Simulation summary

Calculations on trigonal Ga<sub>3</sub>Ni<sub>2</sub> (P-3m1) with DFT-r2SCAN yield an electron-phonon coupling parameter λ<sub>ep</sub> of 0.18, a percentage of the electron-phonon coupling constant λ from the three lowest branches of 22 %, a superconducting T<sub>c</sub> of 0.00 K, a superconducting Tc from anisotropic theory of 0.00 K, a phonon-enhanced Sommerfeld coefficient of 3.7 mJ/(K² mol of formula units) and a N_↑(E<sub>F</sub>) + N_↓(E<sub>F</sub>) of 0.27 per eV per atom. With DFT-r2SCAN, we obtain for orthorhombic Nb<sub>8</sub>Ge (Fmmm) an electron-phonon coupling parameter λ<sub>ep</sub> of 0.83, a percentage of the electron-phonon coupling constant λ from the three lowest branches of 32 %, a superconducting T<sub>c</sub> of 6.4 K, a superconducting Tc from anisotropic theory of 6.4 K, a T<sub>c</sub>^McMillan of 6.8 K and a Tc (Allen-Dynes) of 7.0 K. With DFT-r2SCAN, we obtain for tetragonal CuHfGe (I4/mmm) an electron-phonon coupling parameter λ<sub>ep</sub> of 0.18, a percentage of the electron-phonon coupling constant λ from the three lowest branches of 22 %, a superconducting T<sub>c</sub> of 0.00 K, a superconducting Tc from anisotropic theory of 0.00 K, a phonon-enhanced Sommerfeld coefficient of 2.0 mJ/(K² mol of formula units) and a N_↑(E<sub>F</sub>) + N_↓(E<sub>F</sub>) of 0.24 per eV per atom. Calculations on orthorhombic Pt<sub>2</sub>PdCa<sub>2</sub> (Immm) with PBEsol with spin–orbit coupling yield an electron-phonon coupling parameter λ<sub>ep</sub> of 0.20, a percentage of the electron-phonon coupling constant λ from the three lowest branches of 36 %, a superconducting T<sub>c</sub> of 0.00 K, a superconducting Tc from anisotropic theory of 0.00 K, a phonon-enhanced Sommerfeld coefficient of 5.0 mJ/(K² mol of formula units) and a N_↑(E<sub>F</sub>) + N_↓(E<sub>F</sub>) of 0.35 per eV per atom. With DFT-r2SCAN, we obtain for tetragonal IrNdSi<sub>3</sub> (I4mm) an electron-phonon coupling parameter λ<sub>ep</sub> of 0.44, a percentage of the electron-phonon coupling constant λ from the three lowest branches of 22 %, a T<sub>c</sub> (superconducting, no 4f moments) of 0.71 K, a superconducting transition temperature from an anisotropic calculation without 4f moments of 0.79 K, a critical temperature T<sub>c</sub> from McMillan's formula with 4f magnetism ignored of 0.85 K and an Allen–Dynes T<sub>c</sub> neglecting 4f magnetic moments of 0.87 K. With PBEsol with spin–orbit coupling, we obtain for SrPdSn3 (I4mm) an electron-phonon coupling parameter λ<sub>ep</sub> of 0.40, a percentage of the electron-phonon coupling constant λ from the three lowest branches of 37 %, a superconducting T<sub>c</sub> of 0.16 K, a superconducting Tc from anisotropic theory of 0.17 K, a T<sub>c</sub>^McMillan of 0.19 K and a Tc (Allen-Dynes) of 0.19 K. With DFT-r2SCAN, we obtain for half-Heusler ZnNiSb an electron-phonon coupling parameter λ<sub>ep</sub> of 0.32, a percentage of the electron-phonon coupling constant λ from the three lowest branches of 43 %, a superconducting T<sub>c</sub> of 0.00 K, a superconducting Tc from anisotropic theory of 0.00 K, a phonon-enhanced Sommerfeld coefficient of 3.3 mJ/(K² mol of formula units) and a N_↑(E<sub>F</sub>) + N_↓(E<sub>F</sub>) of 0.36 per eV per atom. Calculations on Ru2B3 (P63/mmc) with DFT-r2SCAN yield an electron-phonon coupling parameter λ<sub>ep</sub> of 0.13, a percentage of the electron-phonon coupling constant λ from the three lowest branches of 20 %, a superconducting T<sub>c</sub> of 0.00 K, a superconducting Tc from anisotropic theory of 0.00 K, a phonon-enhanced Sommerfeld coefficient of 2.4 mJ/(K² mol of formula units) and a N_↑(E<sub>F</sub>) + N_↓(E<sub>F</sub>) of 0.18 per eV per atom. With DFT-r2SCAN, we obtain for L12 Rh<sub>3</sub>Ti an electron-phonon coupling parameter λ<sub>ep</sub> of 0.42, a percentage of the electron-phonon coupling constant λ from the three lowest branches of 25 %, a superconducting T<sub>c</sub> of 0.56 K, a superconducting Tc from anisotropic theory of 0.64 K, a T<sub>c</sub>^McMillan of 0.62 K and a Tc (Allen-Dynes) of 0.63 K. Calculations on YCu4Al8 (I4/mmm) with DFT-r2SCAN yield an electron-phonon coupling parameter λ<sub>ep</sub> of 0.25, a percentage of the electron-phonon coupling constant λ from the three lowest branches of 14 %, a superconducting T<sub>c</sub> of 0.00 K, a superconducting Tc from anisotropic theory of 0.00 K, a phonon-enhanced Sommerfeld coefficient of 9.4 mJ/(K² mol of formula units) and a N_↑(E<sub>F</sub>) + N_↓(E<sub>F</sub>) of 0.25 per eV per atom. With DFT-r2SCAN, we obtain for rhombohedral Sc<sub>8</sub>CN<sub>3</sub> (R-3m) an electron-phonon coupling parameter λ<sub>ep</sub> of 0.27, a percentage of the electron-phonon coupling constant λ from the three lowest branches of 9 %, a superconducting T<sub>c</sub> of 0.00 K, a superconducting Tc from anisotropic theory of 0.00 K, a phonon-enhanced Sommerfeld coefficient of 20 mJ/(K² mol of formula units) and a N_↑(E<sub>F</sub>) + N_↓(E<sub>F</sub>) of 0.57 per eV per atom. With DFT-r2SCAN, we obtain for LaRhAs (I41md) an electron-phonon coupling parameter λ<sub>ep</sub> of 0.60, a percentage of the electron-phonon coupling constant λ from the three lowest branches of 30 %, a superconducting T<sub>c</sub> of 1.9 K, a superconducting Tc from anisotropic theory of 1.9 K, a T<sub>c</sub>^McMillan of 2.1 K and a Tc (Allen-Dynes) of 2.2 K. With DFT-r2SCAN, we obtain for tetragonal CuIrMg<sub>4</sub> (I422) an electron-phonon coupling parameter λ<sub>ep</sub> of 0.12, a percentage of the electron-phonon coupling constant λ from the three lowest branches of 39 %, a superconducting T<sub>c</sub> of 0.00 K, a superconducting Tc from anisotropic theory of 0.00 K, a phonon-enhanced Sommerfeld coefficient of 2.8 mJ/(K² mol of formula units) and a N_↑(E<sub>F</sub>) + N_↓(E<sub>F</sub>) of 0.18 per eV per atom. With DFT-r2SCAN, we obtain for antiperovskite CdNi<sub>3</sub>N an electron-phonon coupling parameter λ<sub>ep</sub> of 0.76, a percentage of the electron-phonon coupling constant λ from the three lowest branches of 51 %, a superconducting T<sub>c</sub> of 5.4 K, a superconducting Tc from anisotropic theory of 6.9 K, a T<sub>c</sub>^McMillan of 5.9 K and a Tc (Allen-Dynes) of 6.2 K. Calculations on Sc2Pt (Pnma) with DFT-r2SCAN yield an electron-phonon coupling parameter λ<sub>ep</sub> of 0.47, a percentage of the electron-phonon coupling constant λ from the three lowest branches of 22 %, a superconducting T<sub>c</sub> of 0.61 K, a superconducting Tc from anisotropic theory of 0.65 K, a T<sub>c</sub>^McMillan of 0.76 K and a Tc (Allen-Dynes) of 0.77 K. With DFT-r2SCAN, we obtain for cubic Mg<sub>23</sub>La<sub>6</sub>As (Fm-3m) an electron-phonon coupling parameter λ<sub>ep</sub> of 0.44, a percentage of the electron-phonon coupling constant λ from the three lowest branches of 25 %, a superconducting T<sub>c</sub> of 0.40 K, a superconducting Tc from anisotropic theory of 0.40 K, a T<sub>c</sub>^McMillan of 0.50 K and a Tc (Allen-Dynes) of 0.51 K. Calculations on trigonal Ti<sub>3</sub>AgS<sub>6</sub> (P-31c) with DFT-r2SCAN yield an electron-phonon coupling parameter λ<sub>ep</sub> of 0.32, a percentage of the electron-phonon coupling constant λ from the three lowest branches of 3 %, a superconducting T<sub>c</sub> of 0.00 K, a superconducting Tc from anisotropic theory of 0.00 K, a phonon-enhanced Sommerfeld coefficient of 12 mJ/(K² mol of formula units) and a N_↑(E<sub>F</sub>) + N_↓(E<sub>F</sub>) of 0.38 per eV per atom. Calculations on Sc4RhIr2 (R-3m) with DFT-r2SCAN yield an electron-phonon coupling parameter λ<sub>ep</sub> of 0.28, a percentage of the electron-phonon coupling constant λ from the three lowest branches of 31 %, a superconducting T<sub>c</sub> of 0.00 K, a superconducting Tc from anisotropic theory of 0.00 K, a phonon-enhanced Sommerfeld coefficient of 12 mJ/(K² mol of formula units) and a N_↑(E<sub>F</sub>) + N_↓(E<sub>F</sub>) of 0.59 per eV per atom. With DFT-r2SCAN, we obtain for Pd2In3 (P-3m1) an electron-phonon coupling parameter λ<sub>ep</sub> of 0.25, a percentage of the electron-phonon coupling constant λ from the three lowest branches of 29 %, a superconducting T<sub>c</sub> of 0.00 K, a superconducting Tc from anisotropic theory of 0.00 K, a phonon-enhanced Sommerfeld coefficient of 3.9 mJ/(K² mol of formula units) and a N_↑(E<sub>F</sub>) + N_↓(E<sub>F</sub>) of 0.27 per eV per atom. Calculations on HfPtAl (P-62m) with DFT-r2SCAN yield an electron-phonon coupling parameter λ<sub>ep</sub> of 0.73, a percentage of the electron-phonon coupling constant λ from the three lowest branches of 29 %, a superconducting T<sub>c</sub> of 3.8 K, a superconducting Tc from anisotropic theory of 4.3 K, a T<sub>c</sub>^McMillan of 4.1 K and a Tc (Allen-Dynes) of 4.3 K. With DFT-r2SCAN, we obtain for Y3Ru2Ge3 (Cmcm) an electron-phonon coupling parameter λ<sub>ep</sub> of 0.37, a percentage of the electron-phonon coupling constant λ from the three lowest branches of 12 %, a superconducting T<sub>c</sub> of 0.13 K, a superconducting Tc from anisotropic theory of 0.28 K, a T<sub>c</sub>^McMillan of 0.15 K and a Tc (Allen-Dynes) of 0.15 K. In the lab, PtBiSe (C2, Pa-3) shows a superconducting temperature of 1.45 K. With DFT-r2SCAN, we obtain for cubic PtBiSe (P2<sub>1</sub>3) an electron-phonon coupling parameter λ<sub>ep</sub> of 0.47, a percentage of the electron-phonon coupling constant λ from the three lowest branches of 12 %, a superconducting T<sub>c</sub> of 0.59 K, a superconducting Tc from anisotropic theory of 0.67 K, a T<sub>c</sub>^McMillan of 0.69 K and a Tc (Allen-Dynes) of 0.70 K. Calculations on hexagonal Zn<sub>3</sub>PdRh<sub>2</sub>Zr<sub>3</sub> (P-62m) with DFT-r2SCAN yield an electron-phonon coupling parameter λ<sub>ep</sub> of 0.69, a percentage of the electron-phonon coupling constant λ from the three lowest branches of 27 %, a superconducting T<sub>c</sub> of 3.4 K, a superconducting Tc from anisotropic theory of 3.6 K, a T<sub>c</sub>^McMillan of 3.7 K and a Tc (Allen-Dynes) of 3.8 K. When Ni4La3Si4 (Immm) is measured, the superconducting temperature is 1 K. With DFT-r2SCAN, we obtain for orthorhombic Ni<sub>4</sub>La<sub>3</sub>Si<sub>4</sub> (Immm) an electron-phonon coupling parameter λ<sub>ep</sub> of 0.61, a percentage of the electron-phonon coupling constant λ from the three lowest branches of 22 %, a superconducting T<sub>c</sub> of 2.5 K, a superconducting Tc from anisotropic theory of 2.6 K, a T<sub>c</sub>^McMillan of 2.8 K and a Tc (Allen-Dynes) of 2.9 K. With DFT-r2SCAN, we obtain for tetragonal pentaniobium trisilicide (I4/mcm) an electron-phonon coupling parameter λ<sub>ep</sub> of 0.31, a percentage of the electron-phonon coupling constant λ from the three lowest branches of 7 %, a superconducting T<sub>c</sub> of 0.00 K, a superconducting Tc from anisotropic theory of 0.00 K, a phonon-enhanced Sommerfeld coefficient of 8.9 mJ/(K² mol of formula units) and a N_↑(E<sub>F</sub>) + N_↓(E<sub>F</sub>) of 0.36 per eV per atom. Calculations on Pt2Mo-type VNi2 (Immm) with DFT-r2SCAN yield an electron-phonon coupling parameter λ<sub>ep</sub> of 0.38, a percentage of the electron-phonon coupling constant λ from the three lowest branches of 44 %, a superconducting T<sub>c</sub> of 0.26 K, a superconducting Tc from anisotropic theory of 0.67 K, a T<sub>c</sub>^McMillan of 0.30 K and a Tc (Allen-Dynes) of 0.31 K. With PBEsol with spin–orbit coupling, we obtain for Cu3Au-type Ir<sub>3</sub>Sc an electron-phonon coupling parameter λ<sub>ep</sub> of 0.71, a percentage of the electron-phonon coupling constant λ from the three lowest branches of 34 %, a superconducting T<sub>c</sub> of 4.7 K, a superconducting Tc from anisotropic theory of 4.9 K, a T<sub>c</sub>^McMillan of 4.9 K and a Tc (Allen-Dynes) of 5.1 K. Calculations on monoclinic Ti<sub>2</sub>GeSi (P2<sub>1</sub>/m) with DFT-r2SCAN yield an electron-phonon coupling parameter λ<sub>ep</sub> of 0.12, a percentage of the electron-phonon coupling constant λ from the three lowest branches of 15 %, a superconducting T<sub>c</sub> of 0.00 K, a superconducting Tc from anisotropic theory of 0.00 K, a phonon-enhanced Sommerfeld coefficient of 2.4 mJ/(K² mol of formula units) and a N_↑(E<sub>F</sub>) + N_↓(E<sub>F</sub>) of 0.23 per eV per atom. Calculations on tetragonal Sc<sub>2</sub>BaSb<sub>2</sub>O (P4/mmm) with PBEsol with spin–orbit coupling yield an electron-phonon coupling parameter λ<sub>ep</sub> of 0.20, a percentage of the electron-phonon coupling constant λ from the three lowest branches of 14 %, a superconducting T<sub>c</sub> of 0.00 K, a superconducting Tc from anisotropic theory of 0.00 K, a phonon-enhanced Sommerfeld coefficient of 3.7 mJ/(K² mol of formula units) and a N_↑(E<sub>F</sub>) + N_↓(E<sub>F</sub>) of 0.22 per eV per atom. With DFT-r2SCAN, we obtain for rhombohedral Sn<sub>4</sub>AuNi<sub>2</sub> (R-3m) an electron-phonon coupling parameter λ<sub>ep</sub> of 0.28, a percentage of the electron-phonon coupling constant λ from the three lowest branches of 23 %, a superconducting T<sub>c</sub> of 0.00 K, a superconducting Tc from anisotropic theory of 0.00 K, a phonon-enhanced Sommerfeld coefficient of 7.6 mJ/(K² mol of formula units) and a N_↑(E<sub>F</sub>) + N_↓(E<sub>F</sub>) of 0.36 per eV per atom. Experiment gives InSnSb (A5, I41/amd) a superconducting temperature of 2.5 K. With DFT-r2SCAN, we obtain for InSnSb (P3m1) an electron-phonon coupling parameter λ<sub>ep</sub> of 0.65, a percentage of the electron-phonon coupling constant λ from the three lowest branches of 47 %, a superconducting T<sub>c</sub> of 1.8 K, a superconducting Tc from anisotropic theory of 1.8 K, a T<sub>c</sub>^McMillan of 2.0 K and a Tc (Allen-Dynes) of 2.0 K. Calculations on tetragonal Ru<sub>2</sub>CaAs<sub>2</sub> (I4/mmm) with DFT-r2SCAN yield an electron-phonon coupling parameter λ<sub>ep</sub> of 0.27, a percentage of the electron-phonon coupling constant λ from the three lowest branches of 51 %, a superconducting T<sub>c</sub> of 0.00 K, a superconducting Tc from anisotropic theory of 0.00 K, a phonon-enhanced Sommerfeld coefficient of 4.0 mJ/(K² mol of formula units) and a N_↑(E<sub>F</sub>) + N_↓(E<sub>F</sub>) of 0.27 per eV per atom.